{"formula": "MnAl", "sg": "Pm-3m, No. 221", "xc": "DFT-PBEsol", "volume [Å³ per atom]": 12.4}
{"formula": "CdSnO2", "sg": "P21/m", "case": "at 9 GPa", "xc": "PET-MAD-S 1.6+D3(BJ) (machine-learned potential)", "volume [Å³ per atom]": 14.8}
{"formula": "KNa2Cl3", "sg": "Immm, No. 71", "case": "+1% uniaxial deformation along [100]", "xc": "DFT-PBEsol", "volume [Å³ per atom]": 24.8}
{"formula": "BPO4", "sg": "P3_221, No. 154", "case": "at a pressure of 15 GPa", "xc": "PET-OMat-S+D3(BJ) (machine-learned potential)", "volume [Å³ per atom]": 8.5, "observed": "BPO4 (P3121) at ambient pressure: volume = 9.48 Å³/atom (diffraction)"}
{"formula": "ZrO2", "sg": "P4_2/nmc, No. 137", "xc": "r2SCAN+SOC", "volume [Å³ per atom]": 11.3, "observed": "volume = 11.13 Å³/atom (diffraction)"}
{"formula": "PtNiGe3", "sg": "P3m1, No. 156", "xc": "DFT-PBEsol", "volume [Å³ per atom]": 16.1}
{"formula": "CsRbLiInCl6", "sg": "F-43m, No. 216", "xc": "DFT (LDA)", "volume [Å³ per atom]": 24.3}
{"formula": "Ga2AlSb3", "sg": "P3m1, No. 156", "xc": "DFT (LDA)", "volume [Å³ per atom]": 28.0}
{"formula": "CaZn5", "sg": "P6/mmm, No. 191", "xc": "DFT-PBE", "volume [Å³ per atom]": 17.6}
{"formula": "BaYbPI", "sg": "R3m, No. 160", "xc": "MACE-MPA-0+D3(BJ) (machine-learned potential)", "volume [Å³ per atom]": 33.2}
{"formula": "Ga3AlAs3Bi", "sg": "Pm, No. 6", "xc": "GFN1-xTB (tight binding)", "volume [Å³ per atom]": 26.8}
{"formula": "Na6SbBi", "sg": "P-6m2, No. 187", "xc": "DFT-PBE", "volume [Å³ per atom]": 30.7}
{"formula": "ZrTiSi2", "sg": "P2_1/m, No. 11", "case": "biaxially strained by +0.8% in the (001) plane", "xc": "DFT-PBE", "volume [Å³ per atom]": 16.6}
{"formula": "Hf2Ti3N5", "sg": "C2/m, No. 12", "case": "biaxially strained by -1% in the (001) plane", "xc": "DFT-PBEsol", "volume [Å³ per atom]": 10.1}
{"formula": "TiWCoAl3", "sg": "Amm2, No. 38", "xc": "DFT-PBEsol", "volume [Å³ per atom]": 14.1}
{"formula": "HfTiSi4", "sg": "Amm2, No. 38", "case": "+1.2% uniaxial deformation along [100]", "xc": "DFT-PBEsol", "volume [Å³ per atom]": 15.0}
{"formula": "Ga2AlN3", "sg": "I-4m2, No. 119", "xc": "PET-MAD-S 1.6 (machine-learned potential)", "volume [Å³ per atom]": 11.1}
{"formula": "Cs2AgSbI6", "sg": "P4/mmm", "case": "at 2 GPa", "xc": "PBE+D3(BJ)", "volume [Å³ per atom]": 40.1}
{"formula": "B20 MnSi", "xc": "DFT-PBEsol", "volume [Å³ per atom]": 11.2, "observed": "volume = 11.82 Å³/atom (diffraction)"}
{"formula": "Zn3Pt3Si2", "sg": "Pmmm, No. 47", "case": "at a pressure of 8 GPa", "xc": "DFT (LDA)", "volume [Å³ per atom]": 13.2}
{"formula": "Cs2HgGeCl6", "sg": "Amm2, No. 38", "case": "-0.75% uniaxial deformation along [001]", "xc": "PET-OMAD-S (machine-learned potential)", "volume [Å³ per atom]": 29.2}
{"formula": "VMoO5", "sg": "I4mm, No. 107", "xc": "DFT-PBE", "volume [Å³ per atom]": 16.7, "observed": "VMoO5 (P4/n): volume = 13.30 Å³/atom (diffraction)"}
{"formula": "Hf4Al2CN", "sg": "P-3m1, No. 164", "xc": "DFT (LDA)", "volume [Å³ per atom]": 15.4}
{"formula": "In2AlP2As", "sg": "P3m1", "xc": "DFT-PBEsol", "volume [Å³ per atom]": 24.5}